First-principles data

Task: estimate the HSE06 hybrid DFT result for tetragonal ordered CdSe$_{0.2}$Te$_{0.8}$ (I$\bar{4}$m2).
Answer: calculated widest gap near the Fermi level 1.408 eV and calculated gap between filled and empty levels 1.408 eV
Experimentally, CdSe0.2Te0.8 (alloy, F-43m) has a band gap of 1.43 eV (photoluminescence).

Task: estimate the DD-RSH-CAM result for trigonal GaSrNaF$_6$ (P312).
Answer: calculated widest gap near the Fermi level 13.36 eV and calculated gap between filled and empty levels 13.36 eV

Task: estimate the r2SCAN+D3(BJ)-ATM result for orthorhombic ordered ZnCl$_{1.5}$Br$_{0.5}$ (Pmm2).
Answer: calculated widest gap near the Fermi level 3.615 eV and calculated gap between filled and empty levels 3.615 eV

Task: estimate the r2SCAN meta-GGA result for P$_{\mathrm{O}}$ (4-fold site) in monoclinic fergusonite NbLuO$_4$ (3.12% P) (remark: doubtful).
Answer: calculated widest gap near the Fermi level 1.189 eV

Task: estimate the M06-2X result for Li2AcBS4 (I-42m).
Answer: calculated widest gap near the Fermi level 5.216 eV and calculated gap between filled and empty levels 5.216 eV

Q: What does HSE06+D3(BJ) give for beta-InSe (P63/mmc)?
A: The calculated widest gap near the Fermi level is 1.250 eV and the calculated gap between filled and empty levels is 1.250 eV.
Experiment gives InSe (P63/mmc) a band gap of 1.27 eV (300 K, optical absorption).

Q: What does DFT (PBEsol) give for Sb substituting for S in In2S2Te (I41md) (1 in 12)?
A: The calculated widest gap near the Fermi level is 1.091 eV and the calculated gap between filled and empty levels is 0.000 eV.

Task: estimate the DD-r2SCANH result for Nb$_{\mathrm{Si}}$ in wurtz-stannite ZnCu$_2$SiS$_4$ (1 in 4).
Answer: calculated widest gap near the Fermi level 1.604 eV, calculated gap between filled and empty levels 1.604 eV, net spin moment of the cell 1 μB and largest spin moment on one atom 0.739 μB
Experimentally, undoped ZnCu2SiS4 (orthorhombic wurtz-stannite, Pmn21) has an optical gap of 3.25 eV (optical band edge).

Q: What does HSE06 hybrid DFT give for triclinic SnAg$_2$SrS$_3$Se (P1)?
A: The calculated widest gap near the Fermi level is 1.010 eV and the calculated gap between filled and empty levels is 1.010 eV.

Q: What does HSE06 hybrid DFT give for Cd$_{\mathrm{Al}}$ in β-TiAl$_2$O$_5$ (Cmcm) (1 in 12)?
A: The calculated widest gap near the Fermi level is 3.447 eV, the calculated gap between filled and empty levels is 1.063 eV, the net spin moment of the cell is 1 μB and the largest spin moment on one atom is 0.231 μB.

Task: estimate the HSE06 hybrid DFT result for P$_{\mathrm{Te}}$ in orthorhombic GaHg$_2$CsTe$_4$ (I222) (1 in 16).
Answer: calculated widest gap near the Fermi level 1.465 eV, calculated gap between filled and empty levels 1.465 eV, net spin moment of the cell 1 μB and largest spin moment on one atom 0.360 μB

Task: estimate the HSE06 hybrid DFT result for Va$_{\mathrm{Bi}}$[0] (next to 5 O) in monoclinic Bi$_2$AgO$_3$F (P2$_1$/m) (28-atom cell).
Answer: calculated widest gap near the Fermi level 2.188 eV and calculated gap between filled and empty levels 0.000 eV

Task: estimate the r2SCAN meta-GGA result for Ag$_{\mathrm{Ga}}$ in wolframite-type TaGaO$_4$ (1 in 4).
Answer: calculated widest gap near the Fermi level 2.462 eV and calculated gap between filled and empty levels 0.482 eV
In the lab, undoped TaGaO4 (P2/c) shows a band gap of 4.61 eV (powder, diffuse reflectance).

Q: What does HSE06 hybrid DFT give for Rb$_{\mathrm{Cs}}$ (next to 2 Br, 3 Cl and 1 H) in monoclinic Cs$_4$HCl$_2$Br (P2/m) (1 in 16)?
A: The calculated widest gap near the Fermi level is 4.228 eV and the calculated gap between filled and empty levels is 4.228 eV.

Task: estimate the DD-r2SCANH result for Fe$_{\mathrm{V}}$ in zircon VScO$_4$ (25% Fe).
Answer: calculated widest gap near the Fermi level 2.658 eV, calculated gap between filled and empty levels 2.658 eV, net spin moment of the cell 3 μB and largest spin moment on one atom 2.498 μB
Measurements on undoped VScO4 (I41/amd) find an optical gap of 3.49 eV (77 K, lowest band of the luminescence excitation spectrum).

Q: What does GW (G0W0 from HSE06) give for Ag substituting for Al (site 1 of 3) in Al4CO4 (Cmc21) (1 in 24) (remark: doubtful)?
A: The calculated widest gap near the Fermi level is 2.877 eV.

Task: estimate the PBEsol+D3 result for Zn substituting for Si (site 4 of 4) in 8H-SiC (P63mc) (3.12% Zn) (remark: doubtful).
Answer: calculated widest gap near the Fermi level 0.983 eV
Measurements on undoped SiC (8H, P63mc) find a band gap of 2.86 eV (indirect, exciton gap).

Q: What does HSE06+SOC give for Sn$_{\mathrm{Ir}}$ in cubic IrBaCsH$_6$ (F$\bar{4}$3m) (1 in 8)?
A: The calculated widest gap near the Fermi level is 2.934 eV, the calculated gap between filled and empty levels is 0.558 eV, the net spin moment of the cell is 0.991 μB and the largest spin moment on one atom is 0.031 μB.

Q: What does HSE06 hybrid DFT give for Sb$_{\mathrm{Si}}$ in monoclinic CaSrSiO$_4$ (P2$_1$/m) (1 in 4)?
A: The calculated widest gap near the Fermi level is 2.219 eV, the calculated gap between filled and empty levels is 1.909 eV, the net spin moment of the cell is 1 μB and the largest spin moment on one atom is 0.227 μB.

Task: estimate the DFT-LDA result for Ca$_{\mathrm{Sn}}$ in stannite-type SnZnCu$_2$S$_4$ (1 in 4) (remark: doubtful).
Answer: calculated widest gap near the Fermi level 0.218 eV

Task: estimate the TPSS result for O$_{\mathrm{i}}$[0] in monoclinic LuLi$_3$Br$_6$ (C2) (50-atom cell).
Answer: calculated widest gap near the Fermi level 3.021 eV and calculated gap between filled and empty levels 3.021 eV

Q: What does HSE06+D3(BJ) give for Va$_{\mathrm{Br}}$[0] (2-fold site) in monoclinic TaRbSBr$_4$ (C2) (28-atom cell)?
A: The calculated widest gap near the Fermi level is 1.975 eV, the calculated gap between filled and empty levels is 0.734 eV, the net spin moment of the cell is 1 μB and the largest spin moment on one atom is 0.436 μB.

Q: What does HSE06 hybrid DFT give for Se$_{\mathrm{i}}$[0] in monoclinic Zn$_4$Cd$_2$S$_5$Se (Cm) (36-atom cell)?
A: The calculated widest gap near the Fermi level is 1.752 eV and the calculated gap between filled and empty levels is 1.752 eV.

Task: estimate the r2SCAN+D3(BJ) result for Va$_{\mathrm{S}}$[0] (site 2 of 4) in a sheet of PtHf$_3$S$_8$ (36-atom cell).
Answer: calculated widest gap near the Fermi level 1.044 eV and calculated gap between filled and empty levels 1.044 eV

Q: What does B1WC give for Ni$_{\mathrm{V}}$ in wolframite-type VInO$_4$ (1 in 4)?
A: The calculated widest gap near the Fermi level is 1.290 eV, the calculated gap between filled and empty levels is 0.000 eV, the net spin moment of the cell is 1 μB and the largest spin moment on one atom is 0.354 μB.

Q: What does DFT (PBEsol) give for Va$_{\mathrm{C}}$[0] in rhombohedral CrTlC$_2$O$_6$ (R$\bar{3}$) (30-atom cell)?
A: The calculated widest gap near the Fermi level is 0.826 eV and the calculated gap between filled and empty levels is 0.000 eV.

Q: What does DSH give for monoclinic NbAlLu$_2$O$_7$ (Cm)?
A: The calculated widest gap near the Fermi level is 7.591 eV and the calculated gap between filled and empty levels is 7.591 eV.

Task: estimate the B3LYP result for Ir$_{\mathrm{Rh}}$ in orthorhombic RhLi$_3$H$_4$ (Cmcm) (1 in 8).
Answer: calculated widest gap near the Fermi level 1.492 eV and calculated gap between filled and empty levels 1.492 eV

Task: estimate the HSE06 hybrid DFT result for Ru$_{\mathrm{Ir}}$ in ullmannite-type IrSbSe (1 in 8).
Answer: calculated widest gap near the Fermi level 1.801 eV and calculated gap between filled and empty levels 0.000 eV

Q: What does r2SCAN meta-GGA give for Va$_{\mathrm{Mo}}$[0] (site 2 of 2) in tetragonal Mo$_2$CaSrO$_8$ (I$\bar{4}$m2) (36-atom cell)?
A: The calculated widest gap near the Fermi level is 2.006 eV and the calculated gap between filled and empty levels is 2.006 eV.

Q: What does HSE06+D3(BJ) give for triclinic Sn$_3$Zr$_2$S$_7$Se$_3$ (P1)?
A: The calculated widest gap near the Fermi level is 1.414 eV and the calculated gap between filled and empty levels is 1.414 eV.

Q: What does PBE0-1/3 give for As$_{\mathrm{Se}}$ in orthorhombic SnSSe (I2$_1$2$_1$2$_1$) (10% As)?
A: The calculated widest gap near the Fermi level is 3.214 eV, the calculated gap between filled and empty levels is 3.214 eV, the net spin moment of the cell is 1 μB and the largest spin moment on one atom is 0.425 μB.
Measurements on SnSSe (alloy, P-3m1) find a band gap of 1.59 eV (nanostructure, diffuse reflectance).